Computed values

a Pourbaix diagram (r²SCAN, with tabulated energies of ions and oxides) run on cubic LiMgPtGe [#216], pH: 7 finished: ΔG_pbx (pH 7, 1.23 V) = 3.67 eV per atom, atomic fraction lost to dissolution or gas evolution at pH 7 and 1.23 V (excluding O and H) = 75 %, volume ratio of oxygen-containing solid products to the parent phase at pH 7 and 1.23 V = 0.5
r2SCAN run on Mo3Pd2N [P4132], (210) surface finished: work function Φ = 4.2 eV
r²SCAN+D4 run on rhombohedral Si5Se6 [#166], no spin finished: formation enthalpy = -0.1 eV per atom
r2SCAN run on cubic BaBiO3 (barium bismuth oxide) [#221], (110) surface finished: surface energy γ = 0.5 J/m2
r2SCAN run on cubic Sc12Ni6Si [#204] finished: formation enthalpy = -0.4 eV per atom
r2SCAN run on Hf6RuSb2 [P-62m] finished: incompressibility = 133 GPa
r2SCAN run on PrPd4Ag [P4/mmm], spin-orbit: if heavy finished: r2SCAN electron-phonon resistivity at 300 K in the lowest-resistivity direction, including any SOC correction = 17.60 uOhm cm, resistivity anisotropy ρ_max/ρ_min (r2SCAN, with any spin-orbit correction) = 1.64, r2SCAN Ziman electron-phonon resistivity at 77 K, SOC-corrected where applicable = 3.94 uOhm cm, temperature coefficient of resistivity (TCR) due to electron-phonon scattering at 300 K = 0.348 % per K, r2SCAN Drude scattering time τ of electrons at 300 K, including any SOC correction = 20.1 fs, plasma frequency (r2SCAN, with any SOC correction) = 3.47 eV
r²SCAN+rVV10, with independent particles run on hexagonal TaSe2 (tantalum(IV) selenide) [#187] finished: extinction coefficient κ of the film at a wavelength of 365 nm = 1.15, real part of the film's complex refractive index at 365 nm = 3.15
r²SCAN+rVV10 run on monoclinic SbTeS [#12] finished: mass density = 5.43 g/cc, decomposition energy ΔEd (compound minus competing phases) = 45 meV atom⁻¹, cohesive energy of the solid = 2.96 eV per atom
r2SCAN run on Cu2GaAlTe4 [I-4], (101) surface finished: surface energy γ = 0.4 J/m2
r2SCAN run on tetragonal strontium hafnium oxide [#140] finished: mass density = 7.63 g/cc, decomposition energy ΔEd (compound minus competing phases) = 7 meV atom⁻¹, cohesive energy of the solid = 6.98 eV per atom; vs observed: SrHfO3 (orthorhombic perovskite, Pnma): density 7.6 g/cm³
r2SCAN run on YPt8P2 [C2/m] finished: magnetic moment per atom = 0.0 μB/atom
r2SCAN run on (100)-oriented orthorhombic ordered LiMg0.25Hg0.75 surface [#71] finished: work function Φ = 3.3 eV
HSE06 run on hexagonal Ca3SbN [#194] finished: calculated lowest direct bandgap = 1.69 eV
Boltzmann equation in r²SCAN run on monoclinic In2Si2O7 (indium pyrosilicate) [#14] finished: fraction of the phonon thermal conductivity carried by interband tunneling at 300 K (r2SCAN BTE) = 4.26 %, κph anisotropy (most conductive over least conductive direction) at T = 300 K in r2SCAN = 1.33, lattice thermal conductivity along the least conductive direction at 300 K (r2SCAN) = 6.08 W/m-K, r2SCAN average phonon linewidth-to-frequency ratio at 300 K = 1.6 %, orientation-averaged phonon thermal conductivity at 300 K from r²SCAN Boltzmann transport calculations = 6.82 W/m-K
r²SCAN+rVV10, without spin-orbit coupling, over all directions run on rhombohedral Sc3InS6 [#146] finished: effective mass of electrons = 0.89 m_e